{"compound": "Al4CoRh2Ru", "space_group": "R-3m, #166", "method": "HSE06", "remark": "doubtful: it includes the strain energy of another functional's geometry", "formation energy [eV per atom]": -1.1}
{"compound": "FePdP", "space_group": "P4/nmm", "method": "PET-OMat-S (machine-learned potential)", "shear modulus (Hill average) [GPa]": 53.34, "Young's modulus (Hill average) [GPa]": 145.3, "elastic constant C11 [GPa]": 258.5, "elastic constant C12 [GPa]": 102.2, "elastic constant C13 [GPa]": 138.4, "elastic constant C33 [GPa]": 321.6}
{"compound": "BeMgMn2Te4", "space_group": "R3m, #160", "method": "PBEsol", "remark": "not the ground state", "volume [Å³ per atom]": 29}
{"compound": "TiNiSi-type GePtTi", "system": "-0.75% (001) biaxial strain", "method": "mTASK", "remark": "doubtful: the average over energy may be far from the value at the Fermi level itself, and can even change the other way", "density of states within about 0.4 eV of the Fermi level [states/eV per atom]": 0.302}
{"compound": "C5H5Br2N", "space_group": "Pca21", "system": "at 6 GPa", "method": "rVV10", "remark": "without LO-TO splitting", "highest zone-center phonon [cm⁻¹]": 3186}
{"compound": "C12H20CoN2O12", "space_group": "C2/m, #12", "system": "pressurized to 1 GPa", "method": "r2SCAN+rVV10", "lowest optical phonon at the zone centre (negative if imaginary) [cm⁻¹]": -599.1}
{"compound": "C32H30O8S2", "space_group": "P-1, #2", "system": "pressurized to 1 GPa", "method": "rVV10", "lattice constant a [Å]": 4.919, "lattice constant b [Å]": 10.25, "lattice constant c [Å]": 13.14, "density [g/cm³]": 1.563, "mean distance to the nearest neighbour [Å]": 1.163, "shortest distance from C to its first shell of neighbours [Å]": 1.086, "experiment": "C32H30O8S2 (P-1): a = 5.055, b = 10.551, c = 13.479 Å (single crystal, 100 K, single-crystal X-ray diffraction, on the paper's own axes)"}
{"compound": "Ag2CdSnTe4", "space_group": "I-42m", "system": "-2% uniaxial strain along [001]", "method": "PBEsol", "reflectance at 589 nm [%]": 29.35, "refractive index at 589 nm": 3.147, "extinction coefficient at 589 nm": 0.787, "refractive index at 193 nm": 1.210, "extinction coefficient at 193 nm": 2.011}